First-principles data

Formula	Space group	Case	Method	Result	measured
cubic CaTeF6	Fm-3m	-	hybrid DFT (HSE06)	lattice parameter a 8.668 Å; volumetric mass density 2.872 g/cm3; ⟨d_NN⟩ 2.090 Å	-
trigonal ordered Hf0.5Ti0.5SeTe	P-3m1	-	r2SCAN+D3(BJ)	lattice parameter a 3.750 Å; lattice constant c 12.74 Å; volumetric mass density 6.845 g/cm3; ⟨d_NN⟩ 2.720 Å; shortest center-to-vertex distance in the Hf coordination polyhedron 2.843 Å; maximum distance from Hf to its first-shell neighbors 2.843 Å	-
VRu2Ga	Fm-3m	-	DFT (r2SCAN)	lattice parameter a 5.973 Å; volumetric mass density 10.06 g/cm3; ⟨d_NN⟩ 2.587 Å	a = 5.994 Å (powder X-ray diffraction)
trigonal In5AlP4As2	P3m1	+1.6% biaxial strain in the (0001) plane	hybrid DFT (HSE06)	lattice parameter a 4.230 Å; lattice constant c 20.35 Å; volumetric mass density 4.606 g/cm3; ⟨d_NN⟩ 2.539 Å; shortest center-to-vertex distance in the As coordination polyhedron 2.551 Å; maximum distance from As to its first-shell neighbors 2.658 Å	-